Computed values

Q: What does AM05 give for CrB-type NbB (-1.6% (001) biaxial strain)?
A: The theoretical band gap is 0.00 eV.
As measured, unstrained NbB (Cmcm) has a band gap of 0 eV (a metal, no gap).

Q: What does AM05 give for rhombohedral Al2AsSb in R3m (remark: doubtful: it includes the strain energy of another functional's geometry)?
A: The formation energy is -0.21 eV/atom.

Q: What does SevenNet-0+D3(BJ) (machine-learned potential) give for trigonal Rb3Cl2Br in P-3m1?
A: The volume is 37.6 Å³/atom.

Q: What does HSE06 hybrid DFT give for orthorhombic Ba4BiAsO8 in Cmmm (uniaxially strained by -1.5% along [100]) (remark: without LO-TO splitting)?
A: The highest zone-center phonon is 706 cm-1.

Q: What does MACE-MPA-0 (machine-learned potential) give for tetragonal Rb2CaCl2I2 in I4/mmm (external pressure of 3 GPa)?
A: The volume is 34.2 Å³/atom.

Q: What does DFT (PBEsol) give for LuZr3In2 in P-3m1 (on the lattice of HfZr3In2)?
A: The mean distance to the nearest neighbour is 2.919 Å and the mean distance from the Lu site to its 14 nearest neighbours is 3.219 Å.

Q: What does SCAN+rVV10 give for Ta2AlC MAX phase in P6_3/mmc (+2.4% (10-10) biaxial strain)?
A: The volume is 14.5 Å³/atom.

Task: estimate the r2SCAN+D3(BJ) result for chalcopyrite CuAlSe2 (remark: doubtful: it includes the strain energy of another functional's geometry).
Answer: formation energy -0.73 eV/atom

Q: What does HSE06 hybrid DFT give for tetragonal Ca2NiN2 in I4/mmm?
A: The volume is 15.4 Å³/atom.
As measured, it has a volume of 15.56 Å³/atom (297 K, diffraction).

Q: What does HSE12 give for ZnInGaSe3Te in P1?
A: The theoretical smallest direct gap is 2.221 eV.

Task: estimate the HSE06 hybrid DFT result for triclinic Cu2InScSe3S in P1.
Answer: theoretical smallest direct gap 2.010 eV

Q: What does DFT (PBEsol) give for tetragonal CuCd2AlS4 in I-4?
A: The lowest optical phonon at the zone centre (negative if imaginary) is 60.90 cm⁻¹.

Q: What does B3PW91 give for trigonal BaSn2S3 in P-3m1?
A: The theoretical band gap is 1.47 eV.

Q: What does HSE06 hybrid DFT give for NaCl-type CrC (+0.8% (110) biaxial strain)?
A: The theoretical band gap is 0.00 eV.

Q: What does SG4 give for In2Mg in C2/m (remark: doubtful)?
A: The density of states within about 0.2 eV of the Fermi level is 0.418 states/eV per atom.

Task: estimate the DFT (PBEsol) result for rhombohedral AuAgBr6 in R-3.
Answer: lowest optical phonon at the zone centre (negative if imaginary) 26.15 cm⁻¹

Q: What does r2SCAN meta-GGA give for cubic TiFe2Ga in Fm-3m (remark: doubtful)?
A: The density of states within about 0.2 eV of the Fermi level is 1.138 states/eV per atom, the mean Fermi velocity is 2.085 10⁵ m/s, the spin polarisation near the Fermi level is -59.24 % and the largest spin moment on one atom is 2.563 μB.

Task: estimate the HSE06 hybrid DFT result for orthorhombic GaSc2AlN4 in Pmmm (remark: without LO-TO splitting).
Answer: highest zone-center phonon 730 cm-1

Q: What does DFT (PBEsol) give for orthorhombic Sn2CN4 in Aea2 (+2.4% uniaxial deformation along [001], cell otherwise fixed) (remark: without LO-TO splitting)?
A: The highest zone-center phonon is 2159 cm-1.

Task: estimate the DD-r2SCANH result for tetragonal Ba2ScAgO4 in P4/mmm.
Answer: theoretical band gap 3.80 eV

Q: What does HSE06+D3(BJ) give for InAl2S3 in C2/m?
A: The theoretical band gap is 2.17 eV.

Task: estimate the PET-MAD-S 1.6 (machine-learned potential) result for TiGa in Pnma.
Answer: formation energy -0.46 eV/atom

Q: What does SevenNet-l3i5+D3(BJ) (machine-learned potential) give for monoclinic AgAuS in P2_1/m (remark: without LO-TO splitting)?
A: The highest zone-center phonon is 319 cm-1.

Task: estimate the r2SCAN meta-GGA result for monoclinic BaAg2TiF8 in P2/m (+1.5% (100) biaxial strain) (remark: without LO-TO splitting).
Answer: highest zone-center phonon 590 cm-1